Computed values

formula & symmetry & theory & volume [Å³/atom] & lab value \\
\hline
Ba2BiGaO6 & Fm-3m & r2SCAN & 14 & - \\
AsTeO4Br & Pnma & r2SCAN+rVV10 & 17 & - \\
aluminum nitride & P3m1, #156 & r2SCAN & 10 & AlN (P63mc): volume = 10.43 Å³/atom (diffraction) \\
calcium magnesium oxide & R-3m, #166 & r2SCAN+rVV10 & 11 & - \\